crystal & symmetry & case & method & volume [Å^3/atom] & expt. \\
\hline
Mg3SeTe2 & P3m1 & - & MACE-MPA-0 (machine-learned potential) & 31.8 & - \\
RePt3S6Se2 & P2/m & - & PBE+D3(BJ) & 18.2 & - \\
Zr2HfSr3O9 & Cmmm & - & SevenNet-0 (machine-learned potential) & 14.6 & - \\
SnWNiBaO6 & F-43m & - & DFT (PBEsol) & 12.5 & - \\
Ga2CaC2 & P2/m & - & DFT (PBEsol) & 14.8 & - \\
GePb3 & P-4m2 & at 3 GPa & DFT (PBEsol) & 33.5 & - \\
ScLaO3 & P3m1 & at 4 GPa & r2SCAN meta-GGA & 13.5 & ScLaO3 (Pnma) at ambient pressure: volume = 13.31 Å³/atom (diffraction) \\
TaBaO3 & Pm-3m & - & DFT (PBE) & 13.9 & - \\
TaAlO4 & Cmc2_1 & at 6 GPa & PET-OMat-S (machine-learned potential) & 11.7 & TaAlO4 (C2/m) at ambient pressure: volume = 11.73 Å³/atom (diffraction) \\
TiPbSr2O6 & P4mm & - & DFT (PBEsol) & 14.1 & - \\
SnZrPb2O6 & P4mm & -3.6% uniaxial strain along [001] & PET-OMAD-S (machine-learned potential) & 13.8 & - \\
HfZrC2 & R-3m & - & PET-MAD-S 1.6 (machine-learned potential) & 12.8 & - \\
fluorite-type Ga2Au & - & - & DFT (PBEsol) & 19.2 & volume = 18.57 Å³/atom (diffraction) \\
Ni3RuSi4 & Pm & - & CHGNet 0.3.0 (machine-learned potential) & 12.6 & - \\
Zn6MgO7 & Imm2 & +2% biaxial strain in the (001) plane & rigid-ion Morse (force field) & 11.8 & - \\
rhombohedral NbLiO3 & R3c & -1.5% biaxial strain in the (0001) plane & PET-MAD-S 1.6 (machine-learned potential) & 10.3 & unstrained NbLiO3 (R3c): volume = 10.63 Å³/atom (293 K, diffraction) \\